Calculations on C22F14 in C2/m (under 8 GPa) with HSE06+D3 yield an a-axis lattice constant of 8.362 Å, a cell parameter along the b axis of 7.208 Å, a c-axis length of 12.23 Å, a crystal density of 2.483 g/cm3, an average nearest-neighbour interatomic distance of 1.317 Å and a shortest bond length from C to its first coordination sphere of 1.199 Å. As measured, C22F14 (C2/m) has a = 8.956, b = 7.671, c = 13.26 Å (X-ray diffraction, on the paper's own axes).

With rev-vdW-DF2, we obtain for MgTe in R-3m an a-axis lattice constant of 4.643 Å, a c-axis length of 21.24 Å, a crystal density of 3.817 g/cm3 and an average nearest-neighbour interatomic distance of 2.801 Å. Measurements on MgTe (wurtzite, P63mc) find a density of 3.85 g/cm³.

Calculations on beta-Sn (uniaxial strain ∥ [001]: +1.2%) with DFT (r2SCAN) yield an a-axis lattice constant of 5.844 Å, a c-axis length of 3.254 Å, a crystal density of 7.096 g/cm3, an average nearest-neighbour interatomic distance of 3.033 Å, a shortest bond length from Sn to its first coordination sphere of 3.033 Å and a longest Sn–neighbour distance in the first coordination sphere of 3.254 Å. Measurements on unstrained Sn (body-centred tetragonal, I41/amd) find a = 5.83 Å (298 K). Measurements on unstrained Sn (white tin (tetragonal), I41/amd) find a density of 7.31 g/cm³.

Calculations on Ni7AgIn4 in Imm2 (under 5 GPa) with DFT (r2SCAN) yield an a-axis lattice constant of 4.289 Å, a cell parameter along the b axis of 10.44 Å, a c-axis length of 7.447 Å, a crystal density of 9.742 g/cm3, an average nearest-neighbour interatomic distance of 2.488 Å and a shortest bond length from Ni to its first coordination sphere of 2.389 Å.

With DFT (r2SCAN), we obtain for V8CrMo3 in C2/m an a-axis lattice constant of 8.741 Å, a cell parameter along the b axis of 6.038 Å, a c-axis length of 6.579 Å, a crystal density of 7.573 g/cm3, an average nearest-neighbour interatomic distance of 2.540 Å and an angle between the a and c axes of the conventional cell of 109.3 degrees.

With r2SCAN+D3(BJ), we obtain for Cu2Te in Cmcm (-1% (010) biaxial strain) an a-axis lattice constant of 4.032 Å, a cell parameter along the b axis of 14.34 Å, a c-axis length of 3.922 Å, a crystal density of 7.461 g/cm3, an average nearest-neighbour interatomic distance of 2.500 Å and a shortest bond length from Te to its first coordination sphere of 2.540 Å. When unstrained Cu2Te (hexagonal, P6/mmm) is measured, the density is 7.41 g/cm³ (calculated density).

Calculations on MgWSe4 in P2/c with DFT (PBEsol) yield an a-axis lattice constant of 5.827 Å, a cell parameter along the b axis of 7.592 Å, a c-axis length of 6.264 Å, a crystal density of 6.280 g/cm3, an average nearest-neighbour interatomic distance of 2.456 Å and an angle between the a and c axes of the conventional cell of 90.30 degrees.

With DFT (r2SCAN), we obtain for Ta2W3Mo2 in R-3m (+2% (0001) biaxial strain) an a-axis lattice constant of 4.597 Å, a c-axis length of 19.09 Å, a crystal density of 15.77 g/cm3, an average nearest-neighbour interatomic distance of 2.700 Å, a shortest bond length from Ta to its first coordination sphere of 2.697 Å and a longest Ta–neighbour distance in the first coordination sphere of 3.219 Å.